Computed values

Zr5Bi (P-62m) | r²SCAN | enthalpy of formation -0.10 eV/atom
orthorhombic AlDyPt (Pnma) | r²SCAN | V/N 19.5 Å^3/atom
orthorhombic CdK2O2 (Pbcn) | HSE | calculated lowest direct bandgap 2.78 eV
orthorhombic B2FeMn(111) surface (Amm2) | the study of adsorption in BEEF-vdW (on RPBE's structures) | standard deviation of the hydrogen adsorption energy over the BEEF-vdW ensemble 0.06 eV | BEEF-vdW ensemble standard deviation of the CO adsorption energy 0.12 eV | BEEF-vdW ensemble uncertainty in the adsorption energy difference between H and CO 0.11 eV
MgCo4B4 (P42/nmc) | r²SCAN | calculated bandgap 0.00 eV
orthorhombic ordered ZnTe0.8S0.2 (Imm2) | HSE | V/N 27.1 Å^3/atom
orthorhombic AgCd2GaS4 (Pmn2_1) | r2SCANh | calculated bandgap 2.24 eV [measured: optical gap = 2.15 eV (orthorhombic, 300 K)]
orthorhombic FO5TiTlW (Ima2) | HSE | calculated lowest direct bandgap 4.38 eV | calculated electronic band gap Eg with SOC included 4.23 eV
orthorhombic In2O5Ti (Pnma) | HSEsol | magnetization M 0.00 μ_B/atom
cubic AlBBe(110) surface (F-43m) | r²SCAN | WF 4.42 eV
monoclinic NiRb2S4Ta (C2/c) | r2SCAN+rVV10 | density ρ 4.11 g/cm3 | ΔE vs. competing phases 27 meV per atom | E_coh per atom 4.63 eV/atom
CrSiTe3 (R-3) | r2SCAN+rVV10 | sliding barrier ΔE_slide 1.58 meV/Å^2 | energy barrier for interlayer sliding at the more resistant gap if two exist 1.58 meV/Å^2
UC5O6N2H2 (C2/c) | r2SCAN+rVV10 | V/N 11.9 Å^3/atom [measured: volume = 12.28 Å³/atom (298 K, diffraction)]
cubic Co2FePb (Fm-3m) | the study of a magnetic slab (r2SCAN) | surface moment enhancement Δm of the element with the largest magnetic moment -0.05 μ_B
monoclinic BiCl6Er (C2) | r2SCAN+rVV10 | V/N 30.0 Å^3/atom
orthorhombic GeRuV2(110) surface (Ama2) | r²SCAN | γ_surf 2.27 J/m^2